Calculated properties

Formula  Space group  Case  Functional  Remark  Intrinsic resistivity at 300 K [μΩ cm]  observed
SiTaC2  R-3m  -  r2SCAN  -  20.4  -
fcc calcium metal  -  -  PBEsol  -  9.7  resistivity = 3.42 μΩ cm (under normal conditions)
AlB2-type yttrium diboride  #191  (0001) in-plane biaxial strain of -3.6%  PBEsol  -  12.4  unstrained YB2 (P6/mmm): resistivity = 39 μΩ cm (300 K)
cubic zirconium trialuminide  -  -  r2SCAN  -  10.1  ZrAl3 (I4/mmm): resistivity = 17 μΩ cm (293 K)
fluorite-type CoSi2  Fm-3m  -1% uniaxial strain along [001]  PBEsol  -  9.0  unstrained CoSi2 (fluorite, Fm-3m): resistivity = 15 μΩ cm (298 K, approximate)
L10 PdZn  P4/mmm  -  r2SCAN  -  3.9  -
Al3 Rh1  #221  -  PBEsol  doubtful  12.1  -
Mg2Cd  Fm-3m  on the lattice of Mg2Sn  r2SCAN  -  7.2  -
Nb1 Ta1 W2  #216  -  PBEsol  doubtful  6.0  -
Mo1 Pt1  #51  (010) in-plane biaxial strain of +2.25%  PBEsol  -  22.3  -
Al2 Cu1 Ti1  #187  -  r2SCAN  doubtful  17.7  -
elemental barium  #139  -  r2SCAN  -  24.7  Ba (Im-3m): resistivity = 36 μΩ cm (293 K, electrical conductivity)
rock-salt zirconium(IV) carbide  #225  (001) in-plane biaxial strain of +1.5%  r2SCAN  -  20.5  unstrained ZrC (cubic, Fm-3m): resistivity = 70 μΩ cm
aluminium diboride  #191  -  PBEsol  -  3.7  -
face-centered cubic metallic silver  -  external pressure of 4.5 GPa  PBEsol  -  1.5  Ag (Fm-3m) at ambient pressure: resistivity = 1.6 μΩ cm (bulk)
Mo1 Zn3  #194  -  PBEsol  -  17.2  -
C2 Nb1 Ta1  #164  -  r2SCAN  -  30.9  -
Cu2 Li1 P2  #139  -  PBEsol  -  9.8  -
beta-brass (CuZn)  Pm-3m  -  PBEsol  -  4.4  resistivity = 5 μΩ cm
copper  #225  (001) in-plane biaxial strain of +0.75%  PBEsol  -  1.7  unstrained Cu (Fm-3m): resistivity = 1.67 μΩ cm (293 K, bulk)
Nb1 Ru1 Ta1 W1  #216  -  r2SCAN  -  18.1  -
AuCu3-type YPt3  -  (001) in-plane biaxial strain of +1%  PBEsol  -  14.9  -
hexagonal titanium diboride  -  -4.5% biaxial strain in (0001), no Poisson relaxation  r2SCAN  -  4.2  unstrained TiB2 (P6/mmm): resistivity = 7 μΩ cm
AlB2-type TaB2  P6/mmm  at 4 GPa  PBEsol  -  8.8  TaB2 (P6/mmm) at ambient pressure: resistivity = 14 μΩ cm (295 K, handbook value)
beta-elemental tin  -  -  PBEsol  -  9.8  resistivity = 11.4 μΩ cm (body-centred tetragonal)
In2 Sr1  #194  -  PBEsol  doubtful  33.6  -
lanthanum hexaboride  #221  external pressure of 2.5 GPa  r2SCAN  -  6.7  LaB6 (CaB6 type, Pm-3m) at ambient pressure: resistivity = 15 μΩ cm
AlB2-type zirconium boride  -  -  r2SCAN  -  5.2  resistivity = 9.2 μΩ cm (298 K)
rutile-type ruthenium oxide  -  -  r2SCAN  -  32.6  resistivity = 40 μΩ cm (298 K)
Rh1 Ru2  #164  -  r2SCAN  -  9.2  -
niobium trialuminide  #139  lattice parameters set to CuAl3 values  PBEsol  doubtful  24.8  -
B2 AlRu  #221  -  PBEsol  -  6.7  resistivity = 14.3 μΩ cm (polycrystal, 300 K, van der Pauw)